monoclinic Mn5Pt (#12)
functional: PET-OMat-S (machine-learned potential)
lowest optical phonon at the zone centre (negative if imaginary): 120.1 cm⁻¹

orthorhombic HfZrTa2NbC5 (#44), +3% (001) biaxial strain
functional: DFT-r2SCAN
lattice constant a: 3.311 Å
lattice constant b: 4.679 Å
lattice constant c: 15.84 Å
density: 10.62 g/cm³
mean distance to the nearest neighbour: 2.274 Å
shortest distance from Ta to its first shell of neighbours: 2.253 Å

Nb3MnFe2 (P4/mmm)
functional: DFT-PBEsol
density: 8.847 g/cm³
mean distance to the nearest neighbour: 2.620 Å
lattice constant a: 3.028 Å
lattice constant c: 9.119 Å
mean distance from the Nb site to its 8 nearest neighbours: 2.626 Å

rhombohedral CdTlN3O6 (#146)
functional: DFT-PBEsol
volume: 14 Å³/atom
experimental value: volume 14.07 Å³/atom (diffraction)

orthorhombic ordered Hf0.5Ti0.5WSi2 (#47)
functional: DFT-r2SCAN
density of states within about 0.2 eV of the Fermi level: 0.496 states/eV per atom

monoclinic Si8H19AlCl2N2 (#4)
functional: r2SCAN+D3(BJ)
remark: doubtful
mean electron effective mass: 2.41 m_e

tetragonal Rh8Cu (#139)
functional: PET-OMat-S (machine-learned potential)
bulk modulus: 226 GPa

monoclinic C38H22 (#14)
functional: r2SCANh
calculated smallest direct gap: 2.013 eV

tetragonal FeCo5Ga2 (#139), uniaxial strain ε = -1% along [100]
functional: SevenNet-0 (machine-learned potential)
energy relative to the unstrained cell: 0.645 meV/atom
uniaxial stress, positive in tension: -1.759 GPa

C4H9NS3 (P212121)
functional: rVV10
volume: 12 Å³/atom

hexagonal VInO3 (#194), at the lattice parameters of VGaO3
functional: DFT-r2SCAN
net magnetic moment: 0.4 μB/atom

UCu2P2O10 (C2/m)
functional: DFT-PBEsol
shear modulus (Hill average): 32.08 GPa
Young's modulus (Hill average): 85.00 GPa
largest spin moment on one atom: 0.611 μB
Poisson's ratio (Hill average): 0.325
longitudinal speed of sound in a polycrystal: 4.989 km/s
transverse speed of sound in a polycrystal: 2.541 km/s

C15 erbium dialuminide, +0.8% (001) biaxial strain
functional: DFT-PBEsol
volume: 20 Å³/atom

monoclinic NbMo2Mn6Si3 (#12)
functional: AM05
density of states within about 0.4 eV of the Fermi level: 0.771 states/eV per atom

hexagonal Mn3Sn (#194)
functional: DFT-HSE06
density of states within about 0.2 eV of the Fermi level: 0.409 states/eV per atom
spin polarisation near the Fermi level: -29.17 %
largest spin moment on one atom: 3.488 μB
experimental value: ordered moment 3 μB (for Mn, by neutron diffraction)

monoclinic CrSeBr (chromium selenide bromide) (#12), at the lattice parameters of CrTeBr
functional: PBEsol+DMFT
largest lasting moment of a d shell in the paramagnet: 3.342 μB
largest instantaneous moment of a d shell: 3.530 μB

MnWC2 (P63/mmc)
functional: DFT-PBEsol
lowest optical phonon at the zone centre (negative if imaginary): 121.3 cm⁻¹

ordered TiSe0.75Te1.25, atomically thin sheet
functional: DFT-PBEsol
density of states within about 0.2 eV of the Fermi level: 0.476 states/eV per atom

rhombohedral Ir3Au2 (#166)
functional: DFT-PBEsol
volume: 15 Å³/atom

monoclinic TaNb5C3Te6 (#8)
functional: rVV10
formation energy: -0.5 eV/atom

NiPd2Co (I4/mmm)
functional: HSE12
net magnetic moment: 0.9 μB/atom

tetragonal NaMoIn2F6 (#123), P4/mmm-ordered, unlike-pair fraction 33%
functional: DFT-PBEsol
volume: 16 Å³/atom

tetragonal Cu2Sb2O2SSe (#99)
functional: DFT (LDA)
volume: 15 Å³/atom

hexagonal MgCdCu3Sn (#186)
functional: HSE12
calculated band gap: 0.0 eV

trigonal RaSb2O6 (#162)
functional: MGGAC
mean electron effective mass: 0.41 m_e

D1a WNi4
functional: HSE12
calculated band gap: 0.0 eV

monoclinic Rb2PdSSe (#12), C2/m-ordered, unlike-pair fraction 50%
functional: DFT-r2SCAN
formation energy: -1.1 eV/atom

monoclinic Mg2Al2FeS6 (#12)
functional: SCAN
net magnetic moment: 0.4 μB/atom

Co3Pt2Si5 (P4/mmm)
functional: PET-OMat-S (machine-learned potential)
volume: 12 Å³/atom

monoclinic V9Nb2 (#12), pressurized to 6 GPa
functional: DFT-r2SCAN
longest distance from Nb to its first shell of neighbours: 2.654 Å
change in volume: -2.995 %

tetragonal Ru4Cu (#87)
functional: DFT-PBEsol
density of states within about 0.2 eV of the Fermi level: 1.254 states/eV per atom

rhombohedral Fe4CoAl2 (#166), pressurized to 4 GPa
functional: DFT (LDA)
volume: 11 Å³/atom